In experiments on SrHfO3 (perovskite), the density is 7.74 g/cm³ (from unit-cell volume). PBEsol predicts that tetragonal SrHfO3 in I4/mcm has a lattice constant a of 5.698 Å, a lattice constant c of 8.243 Å, a density of 7.796 g/cm³, a mean distance to the nearest neighbour of 2.167 Å and a shortest distance between two atoms of 2.061 Å.

PBEsol predicts that vanadium molybdenum oxide (V3MoO6) in R3 has a net magnetic moment of 0.3 μB per atom.

r2SCAN predicts that lutetium tantalum niobium oxide (Lu2TaNbO8) in I-4m2 has a volume of 14 Å³ per atom.

r2SCAN gives P on the Si site (site 6 of 7) in Ge5Si7 in P3m1 (site fraction 1/21) (remark: doubtful) a net spin moment of the cell of 0.321 μB and a largest spin moment on one atom of 0.009 μB.

PBEsol predicts that the (0 1 0) facet of cadmium mercury zinc telluride (CdHgZnTe3) in Imm2 (4.5-Å-thick slab) has a surface energy of 0.2 J/m².

r2SCAN predicts that a neutral In monovacancy (site 2 of 2) in scandium indium nitride (Sc4In3N7) in C2/m (28-atom supercell) (remark: doubtful: the moment doesn't fit the electron count, so bands are partly filled on this k-mesh) has a net spin moment of the cell of 2.844 μB and a largest spin moment on one atom of 0.331 μB.

revPBE gives a thin film exposing the (100) face of sodium iron arsenide (NaFeAs) (ca. 8 Å thick, in the ordered crystal's own setting) a work function of 3.1 eV.

revTPSS predicts that In on the Mo site (next to 5 S and 1 Se) in W2Mo2S5Se3 in Cm (site fraction 1/4) has a calculated widest gap near the Fermi level of 0.420 eV and a calculated gap between filled and empty levels of 0.000 eV.

PBE gives Fe2PtNi intermetallic in Pmmm (remark: doubtful: it includes the strain energy of another functional's geometry) a formation energy of -0.1 eV per atom.

PBE+D3(BJ) predicts that CdO in Fm-3m (remark: doubtful) has a shear modulus (Hill average) of 55.75 GPa, a Young's modulus (Hill average) of 147.7 GPa, an elastic constant C11 of 224.3 GPa, an elastic constant C12 of 98.57 GPa, an elastic constant C44 of 51.45 GPa and a Poisson's ratio (Hill average) of 0.325.

PBE predicts that the (0 0 1) facet of cassiterite (SnO2) (8.1-Å-thick slab) has a mean distance to the nearest neighbour of 2.030 Å, a distance between the film's outermost nuclei of 6.736 Å and a shortest distance between two atoms of 1.988 Å.

rVV10 predicts that a neutral Se monovacancy (site 2 of 2) in Mo2S2SeTe in P3m1 (36-atom supercell) (remark: doubtful) has a net spin moment of the cell of 0.124 μB and a largest spin moment on one atom of 0.035 μB.

r²SCAN+rVV10 predicts that a sheet of WMoTe4 in Cm (2 layers) (remark: doubtful) has an ionization potential of 5.0 eV.

r2SCAN predicts that a 2D sheet of ordered Ta0.5Nb0.5S2 (remark: doubtful) has a density of states within about 0.4 eV of the Fermi level of 0.585 states/eV per atom.

MEAM (force field) gives CoCu2 intermetallic in C2/m a shear modulus (Hill average) of 59.60 GPa, a Young's modulus (Hill average) of 160.3 GPa, a Poisson's ratio (Hill average) of 0.345, a longitudinal speed of sound in a polycrystal of 5.353 km/s, a transverse speed of sound in a polycrystal of 2.603 km/s and an elastic Debye temperature of 383.5 K.

MEAM (force field) gives Li3Mg5 intermetallic in Im-3m a shear modulus (Hill average) of 12.27 GPa, a Young's modulus (Hill average) of 30.46 GPa, an elastic constant C11 of 28.81 GPa, an elastic constant C12 of 15.02 GPa, an elastic constant C44 of 18.04 GPa and a highest zone-centre vibration of the computed cell of 288.4 cm⁻¹.

PBE predicts that a 2D sheet of niobium selenide (NbSe2) in P63/mmc (1L) (remark: doubtful: it includes the strain energy of another functional's geometry) has a formation energy of -0.8 eV per atom.

In experiments on Au (Fm-3m), the work function is 5.1 eV (approximate value). PBE gives the (3 1 1) facet of face-centered cubic Au (12.5-Å-thick slab) a work function of 5.0 eV.

PBE+D3(BJ) gives WMo3S5Se3 in Pm a formation energy of -0.9 eV per atom.

PBE predicts that the (11-20) facet of sodium lithium aluminum sulfide (NaLiAl2S4) in P3m1 (5.8-Å-thick slab) has an electron affinity of 3.9 eV.

LDA predicts that a 2D sheet of SnSb2Se2Te2 in R3m (1L) (remark: doubtful) has an ionization potential of 5.3 eV.

In experiments on CoAl2O4 (Fd-3m), the band gap is 3.9 eV (powder, nanostructure, diffuse reflectance). PBEsol predicts that Ga on the Co site in cobalt aluminum oxide (CoAl2O4) in Fd-3m (site fraction 1/8) (remark: doubtful: the moment doesn't fit the electron count, so bands are partly filled on this k-mesh) has a calculated widest gap near the Fermi level of 0.688 eV and a calculated gap between filled and empty levels of 0.000 eV.

PBEsol gives a neutral N interstitial in In2Ga3AlN6 in Cm (24-atom cell) a net spin moment of the cell of 1.008 μB and a largest spin moment on one atom of 0.411 μB.

PBEsol gives Sb on the Se site (next to 1 Pt and 2 Sn) in tin platinum selenide (SnPtSe4) in P2/m (site fraction 1/16) a density of states within about 0.4 eV of the Fermi level of 0.263 states/eV per atom.

PBEsol predicts that the (0001) surface of geikielite (MgTiO3) in R-3 (4.6 Å film) has an electron affinity of 1.5 eV.

r2SCAN predicts that the (10-10) facet of RuIr2NiAl4 intermetallic in R-3m (6.0-Å-thick slab) has a work function of 4.6 eV.

PBEsol gives HfTiC2 in C2/m a lattice constant a of 10.46 Å, a lattice constant b of 3.161 Å, a lattice constant c of 5.461 Å and a β of the conventional cell of 99.90 °.

HSE06 gives the (11-20) facet of TiSiC2 in R3m (7.9-Å-thick slab) a calculated smallest direct gap of 1.594 eV.

r2SCAN gives the (0 0 1) facet of TiGeSi in C2/c (8.6-Å-thick slab) a work function of 3.8 eV.

PBE gives a neutral Te vacancy (site 6 of 6) in a sheet of ScInSb2Te6 (20-atom cell, from the pure elements) (remark: doubtful: it includes the strain energy of another functional's geometry) a formation energy of 1.1 eV.

rigid-ion Morse (force field) gives TiGeO4 in Cmmm a volume of 10 Å³ per atom.

LDA gives In3As2Sb in P3m1 a calculated gap between filled and empty levels of 0.040 eV.